First-principles data

With r2SCAN+rVV10 shifted to the HSE06 gap, we obtain for UMgRbTe₃ in P2₁/m a calculated excess of the optical onset over the energy gap of 0.02 eV, a threshold energy for direct absorption of 10 per micrometer of 1.44 eV, an optical absorption coefficient for vertical transitions at a wavelength of 589 nm of 4.2 per μm and an ideal solar cell efficiency for a 0.5 μm thick absorber with direct absorption only of 27.8 %.
Calculations on C₂H₆Cl₄STe in P2₁/c with r2SCAN+rVV10 yield a number of 2p electrons per carbon atom in filled states of 3.4, a carbon 2p band centre (filled states only, valence band top at zero) of -4.78 eV, a number of 1s electrons per hydrogen atom in filled states of 0.6, a hydrogen 1s band centre (filled states only, valence band top at zero) of -4.92 eV, a number of 5s electrons per tellurium atom in filled states of 1.9 and a tellurium 5s band centre (filled states only, valence band top at zero) of -10.89 eV.
With DFT-r2SCAN, we obtain for VNi6Al in P4/mmm an unscreened plasma frequency of 1.98 eV, a v_F,rms of 3.72 ×10⁵ m/s, a figure of merit ρ_0λ of 50.8 ×10⁻¹⁶ Ω m², a minimum unscreened plasma frequency of 1.97 eV, a highest plasma frequency ω_p in any direction of 2.01 eV and a product of resistivity and electron mean free path along the most favourable axis of 48.5 ×10⁻¹⁶ Ω m².
With DFT-r2SCAN, we obtain for NiCoTh₂ in P2₁/m a real permittivity ε′ at 633 nm of -2.6 and an absorptive part ε_2 of the complex permittivity for 633 nm light of 29.
Calculations on Pd₂RhMg₈ in Immm with DFT-r2SCAN yield a C44 of 40.8 GPa, a C55 of 48.4 GPa and a C66 of 37.4 GPa.
Experimentally, C6HOF5 (P21/c) has a volume of 11.60 Å³/atom (130 K, diffraction). Calculations on C6HOF5 in P21/c with r2SCAN+rVV10 yield an average volume per atom of 10.8 Å3/atom.
With DFT-r2SCAN, we obtain for Zn₈Ca₃ in Immm an average Bader charge of Ca of 1.38 e and an average Bader charge of Zn of -0.52 e.
With r2SCAN+U, we obtain for ZnVSF5 in P-1 a modulus of rigidity (G) of 9.6 GPa, an elastic modulus of 23.5 GPa, a Poisson's coefficient ν of 0.22, a crystal density of 2.58 g/cc, a bulk modulus of 6.1 GPa and an elastic anisotropy (universal index) of 18.
Calculations on SrZnSn(PO4)2 in P-1 with DFT-r2SCAN yield a C24 of 3.5 GPa, a C25 of -3.1 GPa, a C26 of 5.7 GPa, a C34 of -6.6 GPa, a C35 of -13.1 GPa and a C36 of 11.9 GPa.
Calculations on GaInAg₂Sc₄ in R-3m with DFT-r2SCAN yield a modulus of rigidity (G) of 40.2 GPa, an elastic modulus of 104 GPa, a Poisson's coefficient ν of 0.30, a crystal density of 5.93 g/cc, a bulk modulus of 85.0 GPa and an elastic anisotropy (universal index) of 0.56.
Calculations on Rb₃AsCl₆ in P2₁/c with r2SCAN+rVV10 yield a m_e*[010] of 1.2 m_0, an electron effective mass m_e* along the a direction of 2.0 m_0 and an effective mass of electrons along the ab-plane normal of 6.4 m_0.
With DFT-r2SCAN, we obtain for Ni3CuC in Pm-3m an average volume per atom of 10.2 Å3/atom.